VPtAl (F-43m) by PET-MAD-S 1.6 (machine-learned potential) -> volume per atom 16.9 Å³/atom
trigonal Cd3Hg3S4Se2 (P3m1) by DFT-LDA -> volume per atom 25.5 Å³/atom
tetragonal Cu2NiZn3 (P4/mmm) by optB88-vdW -> volume per atom 12.7 Å³/atom
monoclinic Ag2Au3Cu (C2/m) by DFT (r2SCAN) -> volume per atom 16.5 Å³/atom
triclinic ordered Ta0.5Nb3.5Al0.5Ga0.5Ge (P1) by PET-MAD-S 1.6 (machine-learned potential) -> volume per atom 17.0 Å³/atom
rhombohedral GaTeY2 (R-3m) by optB88-vdW -> volume per atom 27.6 Å³/atom
TiAl3-type InPd3 (I4/mmm) by optB88-vdW -> volume per atom 16.4 Å³/atom
monoclinic HgK2S3SeSi (Cm) by r2SCAN+D3(BJ)-ATM -> volume per atom 26.1 Å³/atom
chalcopyrite CdGeP2 (I-42d), -0.5% axial strain in the [001] direction by DFT (PBEsol) -> volume per atom 22.1 Å³/atom [measured: unstrained CdGeP2 (I-42d): volume = 22.15 Å³/atom (diffraction)]
rhombohedral CNH6F (R3m), under biaxial strain of +0.5% in the (0001) plane by DFT-LDA -> volume per atom 7.6 Å³/atom
epsilon-NTa (P-62m), under biaxial strain of -0.8% in the (0001) plane by HISS+SOC -> volume per atom 11.0 Å³/atom [measured: unstrained NTa (P-62m): volume = 11.34 Å³/atom (diffraction)]
rhombohedral ordered PbSe0.8Te0.2 (R3m) by hybrid DFT (HSE06) -> volume per atom 34.1 Å³/atom
monoclinic ordered In0.75Al0.25Sb0.625As0.375 (Cm) by PET-OMat-S (machine-learned potential) -> volume per atom 32.1 Å³/atom
trigonal AsB4N2P (P3m1), pressure: 6 GPa by DFT (PBEsol) -> volume per atom 8.9 Å³/atom
Ag2PbSnCl6 (R3) by hybrid DFT (HSE06) -> volume per atom 29.2 Å³/atom
tetragonal AlCa4Zn (P4/mmm) by DFT (r2SCAN) -> volume per atom 30.8 Å³/atom
cubic F6In2MnZn (Fm-3m), under biaxial strain of -1% in the (110) plane by DFT (PBEsol) -> volume per atom 14.3 Å³/atom
monoclinic Ba3MoO6 (C2/m), under biaxial strain of +2% in the (010) plane by r2SCAN+D3(BJ) -> volume per atom 17.0 Å³/atom
trigonal C5GeSi5Sn (P3m1), under biaxial strain of +1.6% in the (0001) plane by GFN1-xTB (tight binding) -> volume per atom 13.4 Å³/atom
hexagonal Al3IrTa2 (P63/mmc) by SevenNet-l3i5 (machine-learned potential) -> volume per atom 15.6 Å³/atom
tetragonal AgTi4 (I4/mmm) by r2SCAN+SOC -> volume per atom 17.2 Å³/atom
Sn3SiO8 (Immm) by DFT (PBEsol) -> volume per atom 11.1 Å³/atom
monoclinic AgBaBr2I (C2/m) by r2SCAN+D4 -> volume per atom 36.2 Å³/atom
tetragonal CdTe (P42/mnm) by hybrid DFT (HSE06) -> volume per atom 37.2 Å³/atom [measured: CdTe (F-43m): volume = 34.01 Å³/atom (diffraction)]